[DFT (PBEsol)] Be1 Mg3 S1 Te3 (Cm, no. 8) (remark: without LO-TO splitting): highest-frequency Γ mode without LO–TO splitting = 493 1/cm
[DFT (PBEsol)] Cl1 Cs2 H3 Pd1 (Amm2, no. 38) (remark: without LO-TO splitting): highest-frequency Γ mode without LO–TO splitting = 2001 1/cm
[HSEsol] Ir1 O3 Pb2 (Immm, no. 71) (remark: without LO-TO splitting): highest-frequency Γ mode without LO–TO splitting = 807 1/cm
[DFT (PBEsol)] Al1 Ti1 Zn1 (Immm, no. 71) (remark: without LO-TO splitting): highest-frequency Γ mode without LO–TO splitting = 406 1/cm
[DFT (PBEsol)] Cu1 Ir2 Zn3 (Cmmm, no. 65) (remark: without LO-TO splitting): highest-frequency Γ mode without LO–TO splitting = 258 1/cm
[HSE06 hybrid DFT] high-pressure clinoenstatite (MgSiO3) (C2/c) (remark: without LO-TO splitting): highest-frequency Γ mode without LO–TO splitting = 1075 1/cm [expt.: MgSiO3 (R-3): highest zone-centre phonon 802 cm⁻¹ (powder, 293 K, Raman spectroscopy)]
[DFT (PBEsol)] La1 Li1 S1 Se2 Sr1 (Cmcm, no. 63) (remark: without LO-TO splitting): highest-frequency Γ mode without LO–TO splitting = 419 1/cm
[HSE06+D3(BJ)] ordered Zr0.5Ti0.5Se2 (P2/m, no. 10) (remark: without LO-TO splitting): highest-frequency Γ mode without LO–TO splitting = 309 1/cm